LiMg2Tl (Fm-3m): theory against experiment

### Volume
| source | value | notes |
|---|---|---|
| experiment | 19.97 Å³/atom | diffraction |
| r²SCAN | 20.61 Å³/atom | calculated |
| PET-OMAD-S (machine-learned potential) | 20.52 Å³/atom | calculated |
| PBE+D3 | 20.76 Å³/atom | calculated |
| PET-OMat-S (machine-learned potential) | 21.31 Å³/atom | calculated |
| WC | 20.62 Å³/atom | calculated |
| LAK | 21.2 Å³/atom | calculated |
| GGA-PBE | 21.45 Å³/atom | calculated |

### Lattice constant a
| source | value | notes |
|---|---|---|
| experiment | 6.837 Å | diffraction |
| GGA-PBE | 7 Å | calculated |
| r²SCAN | 6.887 Å | calculated |